DFT results

SrMgFeH6 (space group F-43m), lattice parameters set to CaMgFeH6 values
functional: hybrid DFT (HSE06)
calculated minimum direct energy gap: 4.070 eV

LaSiGeTaO8 (space group I-4m2), -1.5% isotropic strain within the (100) plane
functional: HSE06@PBE
calculated minimum direct energy gap: 5.214 eV

CaF2 (space group Fm-3m), +1% biaxial strain in the (111) plane
functional: AM05
calculated minimum direct energy gap: 7.534 eV
experiment: unstrained CaF2 (Fm-3m): smallest direct gap = 12.1 eV (far-UV reflectance)

Sc3Ga2Al3N8 (space group Cm)
functional: WC
calculated minimum direct energy gap: 1.552 eV

BAlN2 (space group P3m1)
functional: GW (G0W0 from PBE)
calculated minimum direct energy gap: 6.624 eV

Pb6CdSe7 (space group R-3m), lattice parameters set to Pb6ZnSe7 values
functional: DFT (r2SCAN)
calculated minimum direct energy gap: 0.555 eV

WMoSe4 (space group P-6m2), +1.6% isotropic strain within the (0001) plane
functional: PBEsol0
calculated minimum direct energy gap: 2.334 eV
experiment: unstrained WMoSe4 (alloy, P63/mmc): smallest direct gap = 1.6 eV (80 K, reflectance)

SnGe2O6 (space group C222), lattice parameters set to TiGe2O6 values
functional: DFT (PBEsol)
calculated minimum direct energy gap: 2.712 eV

Pb4S2SeTe (space group P2/m), -0.5% biaxial strain in the (001) plane
functional: hybrid DFT (HSE06)
calculated minimum direct energy gap: 0.574 eV

KCNTe (space group Pbcm)
functional: vdW-DF
calculated minimum direct energy gap: 2.978 eV

Mg2SSe (space group P3m1), ε_[0001] = -1%, uniaxial
functional: PBE0@PBE
calculated minimum direct energy gap: 4.579 eV

TaNbO5 (space group Pmc21), ε_[100] = -1.5%, uniaxial
functional: HSE06@PBE
calculated minimum direct energy gap: 3.832 eV

MoSeTe (space group R3m), -2.4% isotropic strain within the (0001) plane
functional: GW (G0W0 from PBEsol)
calculated minimum direct energy gap: 1.611 eV

Pb2HfTiO6 (space group Pmm2)
functional: hybrid DFT (HSE06)
calculated minimum direct energy gap: 3.691 eV

α-germanium(II) telluride (space group R3m)
functional: DFT (PBEsol)
calculated minimum direct energy gap: 0.339 eV

WMoS2Se2 (space group P-6m2), -2.4% isotropic strain within the (0001) plane
functional: GFN1-xTB (tight binding)
remark: doubtful: it relaxed to a cell whose proportions differ from the given one's by over 8%
calculated minimum direct energy gap: 1.741 eV
experiment: WMoS2Se2 (alloy, P63/mmc): optical gap = 1.74 eV (nanostructure, UV-Vis absorbance)